Computed values

InV3O8 (P1) by r2SCAN+U, with HSE06's ε∞ => low-frequency dielectric constant 15
ZnCu2GeSe2S2 (Pmn21, no. 31) by r2SCANh => low-frequency dielectric constant 10
Ba6Mo3O14 (P3) by r2SCAN+U, with HSE06's ε∞ => low-frequency dielectric constant 12
GaScO3 (P63cm, no. 185) by HSE06 => low-frequency dielectric constant 15
ZnCu2SiTeS3 (Cm, no. 8) by r²SCAN => low-frequency dielectric constant 10
ilmenite CdTiO3 (R-3) by HSE06 => low-frequency dielectric constant 21 [measured: static permittivity 27 (powder, in the basal plane, infrared reflectance)]
spodumene (AlLiSi2O6) by HSE06 => low-frequency dielectric constant 10 [measured: static permittivity 8.4 (spodumene)]
Gd2Mo3O12 (C2/c) by r2SCAN+U+rVV10, with HSE06's ε∞ => low-frequency dielectric constant 12 [measured: Gd2Mo3O12 (Pba2): static permittivity 10 (298 K, constant stress)]
In2GeTe4 (I-4, no. 82) by r2SCAN+rVV10 => low-frequency dielectric constant 20
orthorhombic yttrium indate by HSE06 => low-frequency dielectric constant 38 [measured: YInO3 (P63cm): static permittivity 10 (295 K, impedance spectroscopy)]
Ta2AlO6 (P21/c, no. 14) by r2SCANh => low-frequency dielectric constant 23
clinopyroxene magnesium metagermanate by r²SCAN => low-frequency dielectric constant 8 [measured: MgGeO3 (Pbca): static permittivity 6.8 (polycrystal, microwave dielectric measurement)]
ordered In0.75Al0.25N (Cm, no. 8) by r²SCAN => low-frequency dielectric constant 12
ordered CaCdTe0.5Se1.5 (C2, no. 5) by HSEsol => low-frequency dielectric constant 8
CuAu-I Ga0.5Al0.5As by r2SCANh => low-frequency dielectric constant 11
Cd2MgS3 (Cmc21, no. 36) by r2SCANh => low-frequency dielectric constant 8
orthorhombic indium orthovanadate by r2SCANh => low-frequency dielectric constant 9
scheelite-type yttrium chromate(V) by r2SCAN+U, with HSE06's ε∞ => low-frequency dielectric constant 16
V3Ba2O9 (P21, no. 4) by r2SCAN+U, with HSE06's ε∞ => low-frequency dielectric constant 13
InGeTe3 (P-31m) by r²SCAN => low-frequency dielectric constant 17
BeLuRbF6 (P21/m, no. 11) by HSE06 => low-frequency dielectric constant 7
ordered Mg0.5Cd0.5Te (P-4m2, no. 115) by HSE06 => low-frequency dielectric constant 9
CuErLi2Br6 (C2, no. 5) by r2SCAN+rVV10 => low-frequency dielectric constant 8
ilmenite magnesium metatitanate by HSE06 => low-frequency dielectric constant 18 [measured: static permittivity 17 (ceramic, at 1 MHz)]